Computed values

Q: What does PET-OMAD-S (machine-learned potential) give for tetragonal As$_3$Ga$_2$In$_4$Sb$_3$ (space group P-4m2) (+3% uniaxial strain parallel to [110])?
A: The strain energy E$_s$ is 3.444 meV per atom and the σ (uniaxial, tension positive) is 1.292 GPa.

Q: What does TPSS give for hexagonal Cr$_3$Pt (space group P6$_3$/mmc)?
A: The DOS near E$_F$ (about ±0.2 eV) is 1.034 states/eV per atom.

Task: estimate the r²SCAN result for NiAs-type MoN (space group P63/mmc) (-1% biaxial strain in the (0001) plane).
Answer: DOS near E$_F$ (about ±0.2 eV) 0.439 states/eV per atom and average Fermi velocity 7.389 10⁵ m/s

In experiments on CrGeTe3 (R-3), the net moment is 0.6 μB/atom (roughly, at 2 K, by SQUID magnetometry, on a single crystal).
Task: estimate the LDA+U result for rhombohedral CrGeTe$_3$ (space group R-3).
Answer: net spin moment 0.60 μB/atom

Q: What does CHGNet 0.3.0 (machine-learned potential) give for TiTaNbC3 (space group I4mm) (+0.8% biaxial strain in the (001) plane)?
A: The strain energy E$_s$ is 1.777 meV per atom and the ⟨σ$_∥$⟩ (tension positive) is 3.322 GPa.

Q: What does LAK give for monoclinic O$_6$Pb$_2$SnZr (space group Cm)?
A: The m$_h$* (harmonic average over directions) is 0.707 m_e.

Task: estimate the PET-OMat-S (machine-learned potential) result for tetragonal O$_6$OsTc (space group P4/mmm).
Answer: second-order elastic constant C$_{44}$ 69.29 GPa

Experimentally, FeTe (P63/mmc) has a volume of 17.67 Å³/atom (diffraction).
Task: estimate the rev-vdW-DF2 result for tetragonal FeTe (space group P4/nmm).
Answer: volume per atom 21.2 Å3/atom

Experiment gives WMoS2Se2 (alloy, P63/mmc) an optical gap of 1.74 eV (nanostructure, UV-Vis absorbance).
Q: What does PBE+D3(BJ) give for WMoS2Se2 (space group P-6m2) (+0.5% biaxial strain in the (0001) plane)?
A: The calculated direct gap E$_g$,dir is 1.112 eV.

Q: What does GGA-PBEsol give for cubic Fe$_4$LaSc (space group F-43m)?
A: The density is 7.580 g/cm^3, the mean NN distance is 2.641 Å, the unit-cell edge length a is 7.093 Å and the avg. NN distance at the La site (16 neighbors) is 2.975 Å.

Q: What does GGA-PBEsol give for 4H-SiC (space group P63mc) (-0.5% uniaxial strain along [0001])?
A: The strain energy E$_s$ is 0.473 meV per atom and the σ (uniaxial, tension positive) is -2.695 GPa.

Task: estimate the EAM (force field) result for Co2CuAl3 (space group C2/m) (-2.4% biaxial strain in the (001) plane) (remark: doubtful: it relaxed to a cell whose proportions differ from the given one's by over 8%).
Answer: strain energy E$_s$ 8.149 meV per atom and ⟨σ$_∥$⟩ (tension positive) -3.854 GPa

Task: estimate the r²SCAN result for cadmoselite (CdSe).
Answer: lowest zone-center optical phonon frequency (negative if imaginary) 31.76 cm-1

Experimentally, unstrained HfO2 (monoclinic, P21/c) has a band gap of 5.7 eV.
Q: What does vdW-DF-cx give for monoclinic HfO$_2$ (-1.5% uniaxial strain parallel to [010])?
A: The calculated energy band gap is 3.96 eV.

Q: What does PET-OMat-S (machine-learned potential) give for tetragonal Mg6AuCu (space group P4/mmm)?
A: The lowest zone-center optical phonon frequency (negative if imaginary) is 60.42 cm-1.

Task: estimate the rev-vdW-DF2 result for hexagonal BN (+1% biaxial strain parallel to (0001)).
Answer: strain energy E$_s$ 5.688 meV per atom and ⟨σ$_∥$⟩ (tension positive) 10.29 GPa

Task: estimate the DFT-LDA result for tetragonal ordered HfSn$_{0.5}$Si$_{0.5}$O$_4$ (space group I-4m2) (+1% biaxial strain parallel to (001)).
Answer: strain energy E$_s$ 2.503 meV per atom and ⟨σ$_∥$⟩ (tension positive) 3.721 GPa

Task: estimate the rVV10 result for ScB2N3 (space group Amm2).
Answer: volume per atom 10.4 Å3/atom

Q: What does GGA-PBEsol give for orthorhombic Cl$_4$CuGa (space group Cmmm) (under an applied pressure of 4 GPa) (remark: doubtful)?
A: The electron effective mass m* is 0.48 m_e.

Task: estimate the DFT-LDA result for orthorhombic CN$_2$VW$_2$ (space group Amm2).
Answer: DOS near E$_F$ (about ±0.2 eV) 0.332 states/eV per atom

Task: estimate the PBE+D3(BJ) result for rhombohedral AsB$_3$Ga$_2$N$_4$ (space group R3m) (+1.2% biaxial strain parallel to (0001)).
Answer: (0001) out-of-plane strain -0.078 %

Task: estimate the GGA-PBEsol result for monoclinic ordered Sn$_{0.5}$Ge$_{0.5}$Sb$_2$Se$_4$ (space group Cm).
Answer: unit-cell edge length a 12.78 Å, length of lattice vector b 5.680 Å, c-axis lattice parameter 11.48 Å, density 5.760 g/cm^3, mean NN distance 2.685 Å and lattice angle β of the conventional cell 115.0 degrees

Task: estimate the r²SCAN result for monoclinic CrHg$_2$O$_3$ (space group C2/c).
Answer: maximum local spin moment 2.780 μ_B

Task: estimate the GGA-PBE result for tetragonal As$_2$CuNiSr (space group I-4m2) (+3% uniaxial strain parallel to [100]).
Answer: calculated energy band gap 0.00 eV